[HSE06 hybrid DFT] B5PAs3Sb in R3m, no. 160, (10-10) plane strained biaxially by +3%, remaining dimensions unchanged: calculated smallest direct gap = 2.058 eV, energy relative to the unstrained cell = 27.59 meV/atom, mean in-plane stress, positive in tension = 9.906 GPa
[SevenNet-0 (machine-learned potential)] ordered GeSe0.5Te0.5 in Cm, no. 8, +1.5% equibiaxial strain in (001): volume = 27.1 Å³/atom
[DD-RSH-CAM] TiGeO4 in I-4, no. 82, -0.75% equibiaxial strain in (001): calculated smallest direct gap = 9.433 eV
[PET-OMat-S (machine-learned potential)] FeRhIr4 in Amm2, no. 38 (remark: without LO-TO splitting): highest zone-center phonon = 213 cm-1
[PET-OMAD-S (machine-learned potential)] ZnTe in P63/mmc, no. 194, external pressure of 2 GPa: volume = 26.5 Å³/atom [measured: ZnTe (F-43m) at ambient pressure: volume 28.22 Å³/atom (diffraction)]
[r2SCAN meta-GGA] PdCo3B2 in Fmm2: density = 8.839 g/cm³, mean distance to the nearest neighbour = 2.160 Å, lattice constant a = 4.386 Å, lattice constant b = 7.223 Å, lattice constant c = 7.231 Å, mean distance from the Pd site to its 15 nearest neighbours = 2.547 Å
[GGA-PBEsol] Mg4ZnSeTe4 in I-4m2, no. 119: elastic constant C13 = 35.14 GPa, elastic constant C33 = 52.08 GPa, elastic constant C44 = 18.30 GPa, Poisson's ratio (Hill average) = 0.348, longitudinal speed of sound in a polycrystal = 3.822 km/s, transverse speed of sound in a polycrystal = 1.845 km/s
[r²SCAN+D3(BJ)] 4H-SnS2 in P63mc: volume = 23.0 Å³/atom
[MS-B86bl] MgTl2Se4 in P-42m, no. 111: electron effective mass = 0.10 m_e
[GGA-PBEsol] NiAu8In5 in Amm2: formation energy = -0.10 eV/atom
[PET-MAD-S 1.6 (machine-learned potential)] LaAuZn2Si in Imm2, no. 44, under uniaxial strain of +1.2% in the [100] direction: energy relative to the unstrained cell = 0.751 meV/atom, uniaxial stress, positive in tension = 1.055 GPa
[r2SCAN meta-GGA] In3BSb4 in P4/mmm, no. 123 (remark: doubtful): density of states within about 0.2 eV of the Fermi level = 0.453 states/eV per atom
[DSH] CaIrO3-type Al2O3 in Cmcm, at 6 GPa: calculated smallest direct gap = 8.326 eV [measured: Al2O3 (α, corundum, R-3c) at ambient pressure: band gap 8.75 eV]
[HSE06+D3] TeBr3 in Cm, no. 8: lattice constant a = 7.008 Å, lattice constant b = 12.07 Å, lattice constant c = 7.386 Å, density = 4.136 g/cm³, mean distance to the nearest neighbour = 2.616 Å, β of the conventional cell = 109.2 °
[GGA-PBEsol] BaHfSb2O8 in C2/m, no. 12: volume = 16.8 Å³/atom
[mBJ] Na2Li2TiS2O2 in C2/m, no. 12: calculated smallest direct gap = 0.886 eV